First-principles data

formula	space group	system	method	remark	result	observed
bcc indium (111) surface	-	4.3 Å thick film	GGA-PBE	-	work function 3.91 eV	In (tetragonal, In type, I4/mmm): work function = 4.08 eV
zirconium nitride	Immm	-	GGA-PBE	-	volume 12.1 Å³/atom	ZrN (Fm-3m): volume = 11.99 Å³/atom (diffraction)
LaRhGe3	I4mm	Sb substituting for Ge (5-fold site), 16.7% Sb	rev-vdW-DF2	-	density of states within about 0.4 eV of the Fermi level 0.346 states/eV per atom	-
In3Al2P5	Cm	neutral P vacancy (site 3 of 5), 30-atom cell	GGA-PBE	doubtful: the moment doesn't fit the electron count, so bands are partly filled on this k-mesh	net spin moment of the cell 0.876 μB; largest spin moment on one atom 0.053 μB	-